Simulation summary

Ga5AlP2As4 (R3, rhombohedral), +3.6% axial strain in the [1-100] direction / HSE06 / lattice constant a: 7.018 Å / lattice constant c: 19.45 Å / density: 4.534 g/cm³ / mean distance to the nearest neighbour: 2.414 Å / shortest distance from P to its first shell of neighbours: 2.388 Å / longest distance from P to its first shell of neighbours: 2.427 Å
GaVO4 (F-43m, cubic), cell parameters taken from AlVO4 / HSE06 / calculated smallest direct gap: 5.867 eV
AsSeCl (P3m1) / HSE06+D3 / calculated smallest direct gap: 1.889 eV
SrCuH4 (I4/mcm, tetragonal) / r2SCAN / lowest optical phonon at the zone centre (negative if imaginary): -190.2 cm⁻¹
Ge2BiSbSe5 (Cm), +1% uniaxial strain along [100], other dimensions held / optB86b-vdW / calculated band gap: 0.19 eV
Hf2AgCu (P4mm, tetragonal) / r2SCAN / resistivity times mean free path, ρλ (in the basal plane): 11.78 10⁻¹⁶ Ω m² / resistivity times mean free path, ρλ (along c): 17.97 10⁻¹⁶ Ω m²
hexagonal perovskite BaNiO3, -3% axial strain in the [0001] direction / LDA (remark: without LO-TO splitting) / highest zone-center phonon frequency: 704 cm-1
CdFe2SiP (I4mm, tetragonal) / LDA (remark: doubtful: the average over energy may be far from the value at the Fermi level itself, and can even change the other way) / density of states within about 0.2 eV of the Fermi level: 0.812 states/eV per atom
Mg5Co (P4/mmm, tetragonal) / MS-B86bl / volume: 19.8 Å³/atom
stannite Cu2HgSnSe4, +1.5% [110] uniaxial strain, lateral dimensions fixed / HSE06 / calculated band gap: 0.28 eV; vs lab value: unstrained Cu2HgSnSe4 (tetragonal, I-42m): band gap 0.17 eV
Ba2MnO3 (Immm, orthorhombic) / r2SCAN / volume: 17.2 Å³/atom; vs lab value: Ba2MnO3 (Cc): volume 17.88 Å³/atom (diffraction)
TiNi2B2 (I4/mmm, tetragonal) / PBEsol / density of states within about 0.2 eV of the Fermi level: 0.571 states/eV per atom / shear modulus (Hill average): 155.0 GPa / Young's modulus (Hill average): 387.8 GPa / elastic constant C11: 401.9 GPa / elastic constant C12: 201.1 GPa / elastic constant C13: 165.1 GPa
CoRh7 (Fm-3m, cubic) / PBEsol+DMFT (remark: not the ground state) / largest lasting moment of a d shell in the paramagnet: 1.052 μB / largest instantaneous moment of a d shell: 1.749 μB / mass enhancement of the quasiparticles: 1.554
Sr3Hf2TiPt6 (Cmmm) / OFR2 / density of states within about 0.4 eV of the Fermi level: 0.576 states/eV per atom / energy of mixing from SrHfPt2 and SrTiPt2 in the P4/mmm structure: 3.543 meV/atom
Hf4AuSiC2 (P-6m2, hexagonal) / HISS / calculated band gap: 0.00 eV
Hf2ScMn3Ge3 (Amm2) / r2SCAN / net magnetic moment: 1.00 μB/atom
YPt2Ag3 (Imm2, orthorhombic) / HSE06 / formation energy: -0.53 eV/atom
NbV2B6 (P6/mmm) / r2SCAN / density of states within about 0.2 eV of the Fermi level: 0.401 states/eV per atom
Ir3Zn (Cmmm, orthorhombic) / r2SCAN+SOC / volume: 14.1 Å³/atom
La2YLuPSbBi2 (Pm, monoclinic) / PBEsol / longitudinal speed of sound in a polycrystal: 3.742 km/s / transverse speed of sound in a polycrystal: 2.107 km/s / elastic Debye temperature: 225.2 K
Bi2SbS (R-3m, rhombohedral) / r2SCAN / volume: 28.6 Å³/atom
quaternary Heusler VFeCoSi, cell parameters taken from VFeCoGa / SevenNet-l3i5 (machine-learned potential) (remark: without LO-TO splitting) / highest zone-center phonon frequency: 260 cm-1
InSbCl6 (P312, trigonal) / rVV10 / formation energy: -1.15 eV/atom
CsY2TlSe4 (P-6m2, hexagonal), -1% axial strain in the [0001] direction / PBEsol / energy relative to the unstrained cell: 0.583 meV/atom / uniaxial stress, positive in tension: -0.632 GPa
BaMg2As2O8 (R-3, rhombohedral), under 4.5 GPa / PBEsol / static dielectric constant: 9.2
Pt3Au6ZnHg2 (Cmm2, orthorhombic), (100)-plane biaxial strain: -1% / r2SCAN / lowest optical phonon at the zone centre (negative if imaginary): 40.40 cm⁻¹
MnCo2Sn3 (Cmmm, orthorhombic), (100)-plane biaxial strain: +1% / r2SCAN / longest distance from Sn to its first shell of neighbours: 3.186 Å
D022 VNi3 / LDA / mean Fermi velocity: 2.720 10⁵ m/s
NbWGe (P-62m, hexagonal) / PBEsol / volume: 15.8 Å³/atom
β-NiAs2 / r2SCAN / density of states within about 0.2 eV of the Fermi level: 0.349 states/eV per atom / Drude plasma energy (mean over directions): 4.032 eV
SnS2 (R-3m), +4.5% uniaxial strain along [1-100] / PET-MAD-S 1.6+D3(BJ) (machine-learned potential) / lowest optical phonon at the zone centre (negative if imaginary): 23.73 cm⁻¹
HfVGe2 (Imm2, orthorhombic) / HSE03 (remark: doubtful: it relaxed to a cell whose proportions differ from the given one's by over 8%) / calculated band gap: 0.00 eV